First-principles data

| Compound | Symmetry | Case | Functional | Result | experimental value |
|---|---|---|---|---|---|
| La2NP | R-3m | -3% biaxial strain in the (0001) plane | PBE | V/N 22.0 A^3/atom | - |
| SbCl3 (antimony trichloride) | R-3, No. 148 | pressure: 1 GPa | LDA | CBM effective mass 1.19 m_e | - |
| Co3Pd2RuSi3 | Amm2, No. 38 | [001], [100] shear strain component = +0.75% | r²SCAN | net magnetic moment μ 0.42 Bohr magnetons per atom | - |
| CoPd3 | P63/mmc, No. 194 | pressure: 4 GPa | PBEsol | net magnetic moment μ 0.78 Bohr magnetons per atom | CoPd3 (alloy, Fm-3m) at ambient pressure: saturation moment per atom = 0.85 μB (magnetic induction) |